crystal, space group, case, theory, remark, calculated E_gap [eV], lab value
InGaO3, R-3, -0.8% biaxial strain in the (0001) plane, PBE+D3(BJ), -, 1.76, "unstrained InGaO3 (β-Ga2O3 type, C2/m): band gap = 3.3 eV (approximate)"
InS, I4/mcm, -, rSCAN, -, 0.40, "InS (orthorhombic, Pnnm): band gap = 2.07 eV (4.2 K)"
CsRbCl2, P-3m1, -, WC, -, 4.99, -
In₂GeSiO₇, "Cm, no. 8", "ε_[100] = -1%, uniaxial", PBE, -, 2.53, -
SnIn₆, "C2/m, no. 12", -1.5% equibiaxial strain in (001), SCAN, -, 0.00, -
ordered Hf₀.₇₅Zr₀.₂₅O₂, "P4̄2m, no. 111", "-2.25% equibiaxial strain in (001), other strain components zero", HSE06@PBE, "doubtful: the step to a band edge, which was taken from another method's bands, may not hold here", 6.44, -
CrSBr, Pmmn, +1.6% uniaxial strain along [001], LDA (VWN), doubtful: the gap is so narrow that the bands may be crossed or inverted, 0.09, "unstrained CrSBr (Pmmn): optical gap = 1.34 eV (295 K, exciton resonance from polarised reflectance)"
B1 CaSe, -, "ε_[111] = +2.4%, uniaxial", TASK, -, 3.31, "unstrained CaSe (NaCl structure, Fm-3m): band gap = 3.85 eV (2 K, indirect, X-Gamma)"